First-principles data

Task: estimate the optPBE-vdW result for MgZn₅S₄Se₂ (P3m1) (biaxial ε_∥ = +2%, (0001) plane).
Answer: volume 22.6 Å³/atom

Q: What does PET-OMat-S (machine-learned potential) give for MoMgZn₂ (P4/mmm)?
A: The volume is 16.0 Å³/atom.

Task: estimate the DFT (LDA) result for Rb₃SeF (Pm-3m).
Answer: volume 28.3 Å³/atom

Q: What does optB86b-vdW give for PdTeSe (P3m1)?
A: The volume is 22.1 Å³/atom.

Q: What does DFT (r2SCAN) give for SrAl₂Te₄ (P4/nbm) (biaxial ε_∥ = -1%, (110) plane)?
A: The volume is 33.3 Å³/atom.

In experiments on ZnGeP2 (I-42d), the volume is 20.05 Å³/atom (diffraction).
Q: What does DFT (r2SCAN) give for zinc germanium diphosphide (C222)?
A: The volume is 19.9 Å³/atom.

Q: What does HISS give for Ta₃Nb₃As₃Sb₂P (C2)?
A: The volume is 18.0 Å³/atom.

Q: What does DFT (LDA) give for Cd3ZnS3Te (P3m1) (-1.5% biaxial strain in the (0001) plane)?
A: The volume is 24.5 Å³/atom.

Q: What does DFT-PBEsol give for lutetium(III) fluoride (Pm-3m) (optimized from Pm-3m input geometry)?
A: The volume is 19.3 Å³/atom.

Task: estimate the PBEsol+D3(BJ)-ATM result for AlGaTe5 (I-4).
Answer: volume 28.2 Å³/atom

Experimentally, WO2 (P21/c) at ambient pressure has a volume of 11.09 Å³/atom (diffraction).
Task: estimate the DFT (LDA) result for tungsten(IV) oxide (Fm-3m) (under 5 GPa pressure).
Answer: volume 9.3 Å³/atom

Q: What does DFT (r2SCAN) give for SrCo2Ga2 (I4/mmm)?
A: The volume is 17.9 Å³/atom.

Task: estimate the PET-OMat-S (machine-learned potential) result for BeZn₄Se₃Te₂ (Imm2) ([010] axis strained uniaxially by -1%).
Answer: volume 24.4 Å³/atom

Q: What does HISS give for BaZnGa₃ (I4mm)?
A: The volume is 22.1 Å³/atom.

Task: estimate the SevenNet-l3i5+D3(BJ) (machine-learned potential) result for MgZn₂F₆ (P-31m) (under 16 GPa pressure).
Answer: volume 10.0 Å³/atom

In the lab, NbIr (P4/mmm) shows a volume of 15.67 Å³/atom (diffraction).
Task: estimate the DFT-PBEsol result for NbIr (P4/mmm).
Answer: volume 15.6 Å³/atom

Q: What does r2SCAN+rVV10 give for Hg₅S₂SeTe₂ (C2/m)?
A: The volume is 24.1 Å³/atom.

Task: estimate the WC result for YPd (Cmcm).
Answer: volume 21.6 Å³/atom

Q: What does PET-OMat-S (machine-learned potential) give for InGa₂PSb₂ (P3m1)?
A: The volume is 29.0 Å³/atom.

Task: estimate the TM result for IrPdGe (P-62m).
Answer: volume 14.9 Å³/atom

Q: What does PBEsol+U give for Fr₂MoAgI₆ (Fm-3m)?
A: The volume is 38.0 Å³/atom.

Task: estimate the r2SCAN+D3(BJ) result for Sr₂Sc₂O₅ (P4/mmm).
Answer: volume 14.3 Å³/atom

Task: estimate the DFT (r2SCAN) result for Sn2Te5 (C2/m).
Answer: volume 36.8 Å³/atom

Task: estimate the DFT (LDA) result for Cd₂HgSe₂Te (P3m1).
Answer: volume 29.9 Å³/atom